Computed values

We ran PET-OMat-S (machine-learned potential) on CoPd3Si8 (R-3m) (remark: doubtful: it relaxed to a cell whose proportions differ from the given one's by over 8%) and found that its shear modulus (Hill average) is 38.93 GPa, its Young's modulus (Hill average) is 106.3 GPa, its elastic constant C11 is 192.0 GPa, its elastic constant C12 is 105.0 GPa, its elastic constant C13 is 102.2 GPa and its elastic constant C33 is 183.8 GPa. When ordered SnSe0.75S0.25 (Pm-3m) (on the lattice of Pb4Se3S) is calculated with MACE-MPA-0 (machine-learned potential), the shear modulus (Hill average) is 19.46 GPa, the Young's modulus (Hill average) is 48.74 GPa, the elastic constant C11 is 74.24 GPa, the elastic constant C12 is 12.13 GPa, the elastic constant C44 is 14.09 GPa and the Poisson's ratio (Hill average) is 0.253. Measurements on ZnS (P63mc) find a shear modulus of 33.3 GPa (single crystal), a Young's modulus of 87.3 GPa (single crystal), a C11 of 131.2 GPa, a C12 of 59 GPa (single crystal, ultrasonic) and a C13 of 50.9 GPa. When 2H-ZnS is calculated with PBEsol+D3, the shear modulus (Hill average) is 35.11 GPa, the Young's modulus (Hill average) is 92.94 GPa, the elastic constant C11 is 136.3 GPa, the elastic constant C12 is 68.23 GPa and the elastic constant C13 is 53.78 GPa. We ran PET-MAD-S 1.6 (machine-learned potential) on Pb3GeSi6 (R3m) and found that its shear modulus (Hill average) is 30.50 GPa, its Young's modulus (Hill average) is 78.21 GPa, its elastic constant C11 is 100.9 GPa, its elastic constant C12 is 38.08 GPa, its elastic constant C13 is 35.62 GPa and its elastic constant C33 is 119.3 GPa. When In4AlP5 (R3m) is calculated with PET-OMAD-S (machine-learned potential), the shear modulus (Hill average) is 32.55 GPa, the Young's modulus (Hill average) is 84.32 GPa, the elastic constant C11 is 118.1 GPa, the elastic constant C12 is 46.38 GPa, the elastic constant C13 is 39.93 GPa and the elastic constant C33 is 128.4 GPa. As measured, SnTe (Fm-3m) has a shear modulus of 19.7 GPa (ultrasonic pulse echo) and a Young's modulus of 51.2 GPa (ultrasonic pulse echo). When SnTe (R3m) is calculated with GGA-PBEsol, the shear modulus (Hill average) is 30.59 GPa, the Young's modulus (Hill average) is 75.94 GPa, the elastic constant C11 is 88.19 GPa, the elastic constant C12 is 20.43 GPa, the elastic constant C13 is 38.16 GPa and the elastic constant C33 is 70.41 GPa. When ordered Si0.5Ge0.5 (R-3m) is calculated with DFT-LDA, the shear modulus (Hill average) is 57.96 GPa, the Young's modulus (Hill average) is 141.8 GPa, the elastic constant C11 is 171.4 GPa, the elastic constant C12 is 47.95 GPa and the elastic constant C13 is 38.33 GPa. When Co3Ag (P-6m2) is calculated with PET-OMat-S (machine-learned potential), the shear modulus (Hill average) is 55.63 GPa, the Young's modulus (Hill average) is 148.6 GPa, the elastic constant C11 is 252.4 GPa, the elastic constant C12 is 133.7 GPa, the elastic constant C13 is 87.05 GPa and the elastic constant C33 is 244.2 GPa. When BaSb2 (P6/mmm) is calculated with PET-MAD-S 1.6 (machine-learned potential), the shear modulus (Hill average) is 11.82 GPa, the Young's modulus (Hill average) is 31.88 GPa, the elastic constant C11 is 69.05 GPa, the elastic constant C12 is 52.31 GPa, the elastic constant C13 is 10.59 GPa and the elastic constant C33 is 51.02 GPa. When C15 ScAl2 (Fd-3m) is calculated with CHGNet 0.3.0 (machine-learned potential), the shear modulus (Hill average) is 12.21 GPa, the Young's modulus (Hill average) is 34.65 GPa, the elastic constant C11 is 82.95 GPa, the elastic constant C12 is 64.94 GPa, the elastic constant C44 is 14.98 GPa and the Poisson's ratio (Hill average) is 0.419. When ZrPCl (P3m1) is calculated with PBE+D3(BJ), the shear modulus (Hill average) is 21.51 GPa, the Young's modulus (Hill average) is 52.83 GPa, the elastic constant C11 is 105.4 GPa, the elastic constant C12 is 22.19 GPa and the elastic constant C13 is 8.53 GPa. We ran PET-OMat-S (machine-learned potential) on PdNi7 (C2/m) and found that its shear modulus (Hill average) is 84.76 GPa and its Young's modulus (Hill average) is 222.6 GPa.